Ti9Ru15Ge8 [P42/nnm] by r2SCAN -> mean atomic volume 13.9 Å3/atom
MoCrB₂ [I4₁md, no. 109] by LDA -> mean atomic volume 9.0 Å3/atom
Y₂HfN₂ [P6₃/mmc, no. 194] by r2SCAN -> mean atomic volume 16.7 Å3/atom
SiC [Cmc2₁, no. 36] by r2SCAN -> mean atomic volume 10.6 Å3/atom [experimental value: volume = 10.35 Å³/atom (292 K, diffraction)]
BaMn3Co8Sn5 [P4/mmm] by r2SCAN -> mean atomic volume 16.2 Å3/atom
Ir6Pd2B8Br3 [P-1] by r2SCAN -> mean atomic volume 18.8 Å3/atom
MoCrAl3Si [C2] by r2SCAN -> mean atomic volume 14.4 Å3/atom
ordered CuIn₀.₇₅Ga₁.₂₅ [P4/mbm, no. 127] by PBEsol -> mean atomic volume 16.8 Å3/atom
InGa₆TcSi₈O₂₈ [P1, no. 1] by r2SCAN -> mean atomic volume 11.2 Å3/atom
ordered ZnTe₀.₈S₀.₂ [Imm2, no. 44] by HSEsol -> mean atomic volume 26.1 Å3/atom
BaCu6HgIn6O14 [R-3] by HSE06 -> mean atomic volume 14.7 Å3/atom
Sc₂₇GeN₂₅ [P4mm, no. 99] by r2SCAN -> mean atomic volume 12.0 Å3/atom
ThV₅₃ [Pm3̄m, no. 221] by PBEsol -> mean atomic volume 13.2 Å3/atom
GaTi₄N₃ [P6₃/mmc, no. 194] by r2SCAN -> mean atomic volume 11.2 Å3/atom
NbSiSb [P4/nmm, no. 129] by vdW-DF-cx -> mean atomic volume 18.1 Å3/atom
Pb [Fm3̄m, no. 225] by r2SCAN -> mean atomic volume 31.2 Å3/atom [experimental value: volume = 30.33 Å³/atom (diffraction)]
Lu₇NiPt₁₆Cu₈ [I4/mmm, no. 139] by r2SCAN -> mean atomic volume 15.7 Å3/atom
Ba₂BiO₄ [I4/mmm, no. 139] by r2SCAN -> mean atomic volume 18.5 Å3/atom
Sr3V5O12 [Ia-3d] by r2SCAN+U -> mean atomic volume 12.9 Å3/atom
W₃BeB₃ [Cmcm, no. 63] by r2SCAN -> mean atomic volume 10.0 Å3/atom
AgNbO₄ [P1̄, no. 2] by r2SCAN -> mean atomic volume 12.7 Å3/atom
TaRh₆In₅ [Cmmm, no. 65] by r2SCAN -> mean atomic volume 16.4 Å3/atom
Y2NiSb2 [P-4m2] by r2SCAN -> mean atomic volume 24.7 Å3/atom
Ni₂Pt₃ [P1̄, no. 2] by r2SCAN -> mean atomic volume 13.7 Å3/atom